Computed values

Calculations on L12 TiCo3 with DFT-PBE yield a volume of 11.5 Å³/atom. Experimentally, it has a volume of 11.80 Å³/atom (diffraction).
With DFT-r2SCAN, we obtain for ordered Al0.25In0.75N in Cm a volume of 14.2 Å³/atom.
Calculations on Al1 Ge1 O8 Si1 Ta1 in I-4m2 (-0.5% equibiaxial strain in (001)) with DFT-r2SCAN yield a volume of 10.0 Å³/atom.
Calculations on ordered PbHf0.5Ti0.5O3 in Amm2 with DFT-PBE yield a volume of 13.9 Å³/atom.
With DFT-r2SCAN, we obtain for MnP-type NiGe a volume of 13.3 Å³/atom. In experiments on it, the volume is 13.40 Å³/atom (diffraction).
With DFT-PBEsol, we obtain for Al1 O6 Y3 in R3 (uniaxial strain ∥ [11-20]: -1.2%) a volume of 12.4 Å³/atom.
Calculations on Hf1 Mo4 Nb1 W2 in P4/mmm with DFT-PBEsol yield a volume of 16.1 Å³/atom.
Calculations on Al3 B3 N8 Sc2 in Pm (under 2 GPa) with DFT-PBEsol yield a volume of 9.3 Å³/atom.
Calculations on Ba3 Ni1 O9 Ta2 in P-3m1 with MACE-MPA-0 (machine-learned potential) yield a volume of 14.1 Å³/atom. As measured, it has a volume of 13.53 Å³/atom (diffraction).
With DFT-PBEsol, we obtain for TiMoSi2 in P21/m (-2.4% uniaxial strain along [001]) a volume of 14.0 Å³/atom.
Calculations on Ag2 Se1 in Fm-3m with DFT-PBEsol yield a volume of 21.5 Å³/atom. When Ag2 Se1 (P212121) is measured, the volume is 19.80 Å³/atom (diffraction).
With PBE+D3(BJ), we obtain for Hf3 S2 Se8 V2 in P3m1 a volume of 21.6 Å³/atom.